Task: estimate the r²SCAN result for the Zn_Cu defect in triclinic CuNbO3 (P-1, triclinic) (1 out of 6).
Answer: length of lattice vector a 5.242 angstrom, cell parameter along the b axis 5.242 angstrom, unit cell dimension c 5.430 angstrom and change in cell volume per atom -0.405 %

Q: What does r2SCAN+SOC give for the Pt_Al⁰ defect (next to 6 Al, 4 Cu and 2 Pt) in tetragonal Pt3Cu2Al3 (P4mm, tetragonal) (32-atom simulation cell)?
A: The density of electronic states g(E) within roughly 0.4 eV on either side of the Fermi level is 0.352 states/eV per atom.

Q: What does BLYP give for the Co_Cu defect in tetragonal copper indium telluride (I-42d, tetragonal) (1 out of 8) (remark: doubtful: the moment doesn't fit the electron count, so bands are partly filled on this k-mesh)?
A: The total magnetization of the cell is 2.253 Bohr magnetons and the largest single-site spin moment (m_max) is 1.752 Bohr magnetons.

Q: What does r²SCAN give for orthorhombic Y6Rh5Pd (Cmmm, orthorhombic)?
A: The formation enthalpy is -0.89 eV atom⁻¹.

Q: What does SevenNet-l3i5+D3(BJ) (machine-learned potential) give for monoclinic In2SeS4 (C2/m, monoclinic)?
A: The VRH shear modulus G is 8.19 GPa, the E_Hill is 21.52 GPa, the maximum zone-centre vibrational frequency of the computational cell is 346.3 1/cm and the Hill-averaged Poisson ratio is 0.314.

Task: estimate the HISS result for a (110)-oriented tetragonal Co2NiGa3 surface (P4/mmm, tetragonal) (t_film = 3.9 Å).
Answer: net spin moment 0.56 Bohr magnetons per atom

Q: What does GGA-PBEsol give for the Li_Bi defect in rhombohedral bismuth ferrite (1 out of 8)?
A: The total magnetization of the cell is 2 Bohr magnetons and the largest single-site spin moment (m_max) is 3.461 Bohr magnetons.

Q: What does r²SCAN give for tetragonal KNaNbOF5 (P4/nmm, tetragonal)?
A: The cell volume per atom is 16.4 Å³ per atom.
Experimentally, KNaNbOF5 (Pna21) has a volume of 15.75 Å³/atom (153 K, diffraction).

Task: estimate the GGA-PBEsol result for orthorhombic VNb2TaO8 (Imm2, orthorhombic) (remark: not the ground state; doubtful).
Answer: cell volume per atom 11.3 Å³ per atom

Task: estimate the r²SCAN result for a (110)-cut slab of TiRu2Si (thickness: approx. 15 Å).
Answer: density of electronic states g(E) within roughly 0.2 eV on either side of the Fermi level 0.273 states/eV per atom

Task: estimate the r²SCAN result for tetragonal ordered PbS0.2Se0.6Te0.2 (I4mm, tetragonal).
Answer: length of lattice vector a 4.394 angstrom and unit cell dimension c 31.46 angstrom

Q: What does r²SCAN give for the Sn_Sb defect in gallium antimonide (1 out of 16) (remark: doubtful)?
A: The ΔE_sub is 0.67 eV.

Q: What does PBE0 give for monoclinic ordered LaPSe0.875S0.125 (Pm, monoclinic)?
A: The calculated Eg is 1.50 eV.

Q: What does r²SCAN give for a neutral H interstitial in Ga5AlAs2Sb4 (Cm) (36-atom cell, from the pure elements)?
A: The formation enthalpy is 1.31 eV.

Task: estimate the SCAN result for a sheet of WMoSeTe3 (Pmn21) (2 layers).
Answer: directional harmonic mean hole mass ⟨1/mh*⟩⁻¹ 0.549 m_0

Task: estimate the r2SCAN+rVV10 result for monoclinic Co3Ni2O8 (C2/m, monoclinic).
Answer: calculated Eg 0.00 eV

Task: estimate the r²SCAN result for the Te_Zr⁰ defect in triclinic HfZr2NbTe8 (P-1, triclinic) (24-atom supercell, referenced to the pure elements) (remark: doubtful: it includes the strain energy of another functional's geometry).
Answer: formation enthalpy 4.26 eV

Q: What does HSE give for the Sr_Ba defect in orthorhombic Ba2Pt4Ga3Sb (C222, orthorhombic) (1 out of 6)?
A: The ΔE_sub is -0.09 eV.

Task: estimate the r2SCAN+SOC result for the (100) surface of Cs2NbCl4I2 (I4/mmm) (3.9 Å film).
Answer: electron work function 4.17 eV

Q: What does MACE-MPA-0+D3(BJ) (machine-learned potential) give for the K_i⁰ defect in hexagonal KCuSe (P6_3/mmc, hexagonal) (24-atom supercell, referenced to the pure elements)?
A: The formation enthalpy is 1.81 eV.

Q: What does SevenNet-l3i5 (machine-learned potential) give for Pt substituting for Si in fluorite-type CoSi2 (Fm-3m) (1 in 16)?
A: The ΔE_sub is 0.76 eV.

Task: estimate the HSE result for the (100) surface of MnZn2N3 (Cmc21) (9.4 Å film) (remark: not the ground state).
Answer: calculated Eg 1.15 eV

Q: What does HSE give for Co substituting for Al in RuAl2 (Fddd) (1 in 16) (remark: doubtful: the moment doesn't fit the electron count, so bands are partly filled on this k-mesh)?
A: The total magnetization of the cell is 2.25 Bohr magnetons and the largest single-site spin moment (m_max) is 2.314 Bohr magnetons.

Task: estimate the rVV10 result for rhombohedral Sb2STe2 (R-3m, rhombohedral).
Answer: calculated HOMO-LUMO gap 0.038 eV

Q: What does HSE give for the V_Pt⁰ defect in trigonal Pt3Pd3Ge2Si (P3, trigonal) (27-atom supercell, referenced to the pure elements) (remark: doubtful: it includes the strain energy of another functional's geometry)?
A: The formation enthalpy is 1.47 eV.

Q: What does HSEsol give for a (110)-cut slab of ThIrBi (about 7 Å thick, with yttrium in place of the outermost thorium)?
A: The calculated Eg is 0.00 eV.

Q: What does GGA-PBEsol give for the Ni_Bi⁰ defect in monoclinic NiPtBi2O8 (P2/m, monoclinic) (24-atom supercell, referenced to the pure elements) (remark: doubtful)?
A: The formation enthalpy is 2.27 eV.

Q: What does GGA-PBEsol give for a (010)-oriented orthorhombic BiInSe3 surface (Pnma, orthorhombic) (t_film = 8.2 Å)?
A: The γ_surf is 0.34 J/m^2.

Task: estimate the HSE result for InGaZnO4 (R3m).
Answer: length of lattice vector a 3.310 angstrom and unit cell dimension c 25.79 angstrom

Q: What does HSE give for orthorhombic NbAu2 (Cmcm, orthorhombic)?
A: The calculated Eg is 0.00 eV.

Task: estimate the r²SCAN result for a (100)-oriented orthorhombic silver selenide surface (Pnma, orthorhombic) (t_film = 10.5 Å) (remark: doubtful: the cells may differ in a second way, such as a distortion that only some of them made, so their differences needn't come from the stated change).
Answer: calculated Eg 0.85 eV
In the lab, bulk Ag2Se (β) shows a band gap of 0.07 eV.

Task: estimate the GGA-PBEsol result for Ga3BP4 (Pmm2).
Answer: electron effective mass m* 0.38 m_0